Computed values

r2SCAN+U+rVV10 gives rhombohedral TlBiCo2Cl8 in R-3, #148 an average volume per atom of 26.3 Å³ per atom. r2SCAN gives monoclinic Ba2Pd6AgGe in C2/m, #12 an average volume per atom of 22.2 Å³ per atom. r2SCAN+U predicts that Ba2MnIrO6 in Fm-3m has an average volume per atom of 13.6 Å³ per atom. r2SCAN gives rhombohedral Rb2NaPu3O12 in R-3m, #166 an average volume per atom of 17.6 Å³ per atom. r2SCAN gives triclinic Rb2HgB9Se9 in P-1, #2 an average volume per atom of 24.5 Å³ per atom. As measured, it has a volume of 23.40 Å³/atom (diffraction). r2SCAN gives tetragonal Y2MgRh4Ga3 in P-4m2, #115 an average volume per atom of 18.0 Å³ per atom. r2SCAN predicts that K2Zn3(SeO3)4 in C2/c has an average volume per atom of 16.1 Å³ per atom. In the lab, K2Zn3(SeO3)4 (P21/c) shows a volume of 16.41 Å³/atom (273 K, diffraction). r2SCAN predicts that monoclinic YZr3F15 in C2/c, #15 has an average volume per atom of 13.2 Å³ per atom. r2SCAN+rVV10 gives monoclinic Na3LiU2Se6 in C2/m, #12 an average volume per atom of 25.0 Å³ per atom. r2SCAN gives monoclinic NaMgCuH4 in P2_1/m, #11 an average volume per atom of 10.8 Å³ per atom. r2SCAN predicts that cubic KBaEuWO6 in F-43m, #216 has an average volume per atom of 14.9 Å³ per atom. r2SCAN predicts that hexagonal ZrNiAuAl in P-6m2, #187 has an average volume per atom of 16.4 Å³ per atom. r2SCAN gives V2MnNi9 in P4/mmm an average volume per atom of 11.0 Å³ per atom. r2SCAN predicts that orthorhombic BaCa2Ga in Cmcm, #63 has an average volume per atom of 37.8 Å³ per atom. r2SCAN+rVV10 predicts that monoclinic La6IrP2Se3 in C2/m, #12 has an average volume per atom of 27.8 Å³ per atom. r2SCAN+U predicts that rhombohedral Cs2LiTi3F12 in R-3m, #166 has an average volume per atom of 16.0 Å³ per atom. r2SCAN predicts that Nb14ZnSn in P4/mmm has an average volume per atom of 18.1 Å³ per atom. r2SCAN+U predicts that Ba6ZnCo5Si6O24 in P1 has an average volume per atom of 14.9 Å³ per atom. r2SCAN+rVV10 gives monoclinic Rb3CePr2S6 in C2/m, #12 an average volume per atom of 29.6 Å³ per atom. r2SCAN predicts that orthorhombic PrY3V4O16 in C222, #21 has an average volume per atom of 13.7 Å³ per atom. r2SCAN+rVV10 gives triclinic CeAgH2Br8 in P-1, #2 an average volume per atom of 28.5 Å³ per atom. r2SCAN+rVV10 gives monoclinic C8H8ClIO in P2_1/c, #14 an average volume per atom of 11.3 Å³ per atom. r2SCAN+rVV10 gives triclinic CoOs(NH3)6(SCN)6 in P-1, #2 an average volume per atom of 11.3 Å³ per atom. r2SCAN predicts that tetragonal Ti5Zn4Ga in P4/mmm, #123 has an average volume per atom of 15.4 Å³ per atom. r2SCAN gives orthorhombic SrAlF5 in P2_12_12_1, #19 an average volume per atom of 12.2 Å³ per atom. Experiment gives SrAlF5 (P21/c) a volume of 12.76 Å³/atom (295 K, diffraction). r2SCAN+rVV10 gives SrPbTe2 in R-3m an average volume per atom of 35.8 Å³ per atom. r2SCAN gives monoclinic NaSc(SO4)2 in C2/m, #12 an average volume per atom of 13.1 Å³ per atom. r2SCAN predicts that cubic TiMnIrGe in F-43m, #216 has an average volume per atom of 13.3 Å³ per atom. r2SCAN predicts that cubic Ca6Zn2N in Fm-3m, #225 has an average volume per atom of 27.2 Å³ per atom. r2SCAN predicts that cubic MoCr3 in Fm-3m, #225 has an average volume per atom of 13.5 Å³ per atom. r2SCAN gives monoclinic YAg2SbS4 in P2/m, #10 an average volume per atom of 21.4 Å³ per atom. r2SCAN predicts that orthorhombic ScPdAl3 in Pnma, #62 has an average volume per atom of 17.6 Å³ per atom.